DFT results

formula & symmetry & expt. & theory & lattice parameter along the a axis [angstrom] & lattice parameter b [angstrom] & lattice constant c [angstrom] & β [°] \\
\hline
VLaI₅O₁₆ & P2₁/c & - & BEEF-vdW & 7.766 & 18.496 & 12.856 & 124.36 \\
InRbS₂ & C2/c & a = 11.065, b = 11.064, c = 15.58 Å (single crystal, 153 K, single-crystal X-ray diffraction, on the paper's own axes) & rev-vdW-DF2 & 11.121 & 11.121 & 15.642 & 100.27 \\